Within optB88-vdW, 3R-TaS2 is found to have a density of states within about 0.2 eV of the Fermi energy of 0.812 states/eV per atom and a mean Fermi velocity ⟨vF⟩ of 2.484 10⁵ m/s. Within hybrid DFT (HSE06), trigonal YScAu2Ge2 [P3m1] ((0001) in-plane biaxial strain of +1.6%) (remark: doubtful: the average over energy may be far from the value at the Fermi level itself, and can even change the other way) is found to have a density of states within about 0.2 eV of the Fermi energy of 0.163 states/eV per atom. cubic Ir2CuPt [Fm-3m] was studied in DFT (r2SCAN), where its cell volume per atom equals 14.1 Å3/atom. rhombohedral CsLi2As [R-3m] was studied in QSGW, where its calculated Eg equals 1.94 eV. orthorhombic Pb3O4 [Pbam] (uniaxial [010] strain of +4.5%) was studied in DFT (LDA), where its cell volume per atom equals 16.2 Å3/atom. In the lab, unstrained Pb3O4 (P42/mbc) shows a volume of 18.20 Å³/atom (293 K, diffraction). Within DFT (LDA), CaSc2Te3 [P-3m1] (on the lattice of CaY2Te3) is found to have a density of states within about 0.2 eV of the Fermi energy of 0.502 states/eV per atom. Within DFT (r2SCAN), Rb2PdCd2Cl8 [C2/m] is found to have an enthalpy of formation of -1.49 eV/atom. Within vdW-DF2, rhombohedral Cu3Si2 [R-3m] (sheared by +1.12% between the [0001] and [1-100] axes) is found to have a density of states within about 0.2 eV of the Fermi energy of 0.313 states/eV per atom, an energy relative to the unstrained structure of 0.213 meV per atom and a shear stress σs of 0.430 GPa. cubic Ti3TaN [Pm-3m] was studied in hybrid DFT (HSE06), where its calculated Eg equals 0.00 eV. Within DFT-PBEsol, orthorhombic PbTiO3 [Imma] is found to have a cell volume per atom of 13.1 Å3/atom. Experimentally, PbTiO3 (P4mm) has a volume of 12.63 Å³/atom (diffraction). Within hybrid DFT (HSE06), monoclinic Au2ZnSnSe3S [Cm] is found to have a calculated lowest direct band-gap energy E_dir of 0.500 eV and a harmonic average of the effective mass of holes over crystal directions of 0.168 m_e. D019 WCo3 [P63/mmc] (-1% uniaxial strain along [0001]) was studied in r2SCAN+rVV10, where its total magnetic moment per atom equals 0.36 μ_B/atom.